Simulation summary

| Formula | Symmetry | System | Method | Remark | Result | experimental value |
|---|---|---|---|---|---|---|
| trigonal Li2HfI6 | P-31m | - | HSE06+D3 | - | theoretical band gap 3.10 eV | - |
| Zr2InC MAX phase | - | - | r2SCAN | - | a-axis length 3.363 Å; unit cell dimension c 15.04 Å; ρ_calc 6.976 g/cc; average nearest-neighbor distance 2.522 Å | a = 3.349 Å (powder, X-ray diffraction), density 7.1 g/cm³ (theoretical density from lattice parameters) |
| rhombohedral CdGa4Bi4Se | R3m | - | r²SCAN+SOC | - | average volume per atom 31.7 Å³ per atom | - |
| trigonal MgZn5S5Se | P3m1 | - | PBEsol | - | bulk modulus B_0 72 GPa | - |
| rhombohedral IrRh | R-3m | - | LDA | - | average volume per atom 13.5 Å³ per atom | - |
| monoclinic YInGe2O7 | C2 | - | MS1 | doubtful: the cell and its end members may not have kept one structure | energy of mixing ΔE_mix (reference states: In2Ge2O7 and Y2Ge2O7, both in space group C2/m) -3.089 meV/atom | - |
| rhombohedral MgCdHg3Se5 | R3m | - | HSE06 | - | theoretical band gap 0.56 eV | - |
| rhombohedral Al2TeSe | R3m | - | mBEEF | doubtful | electron effective mass 0.47 m_0 | - |
| tetragonal Sc2RuPt | P4/mmm | +2% biaxial strain parallel to (100) | r2SCAN | - | average volume per atom 17.4 Å³ per atom | - |
| hexagonal Mg3RuNi2In3 | P-62m | - | MACE-MPA-0 (machine-learned potential) | without LO-TO splitting | maximum zone-center phonon frequency (no LO-TO splitting) 268 cm^-1 | - |
| KClF2 | P63/mmc | - | PBEsol | without LO-TO splitting | maximum zone-center phonon frequency (no LO-TO splitting) 589 cm^-1 | - |
| Y3As2Bi | P-3m1 | +1.6% biaxial strain in the (0001) plane | PBEsol | - | average volume per atom 26.2 Å³ per atom | - |
| AuSiAs | R3m | - | OFR2 | - | ΔH_f -0.05 eV atom⁻¹ | - |
| triclinic Sn2TaSb3O12 | P1 | - | HSEsol | - | theoretical band gap 1.25 eV | - |
| cubic V3PtN | Pm-3m | - | r2SCAN | - | average volume per atom 12.0 Å³ per atom | - |
| monoclinic In6Al2Sb5As3 | Cm | - | r²SCANh | - | theoretical band gap 0.66 eV | - |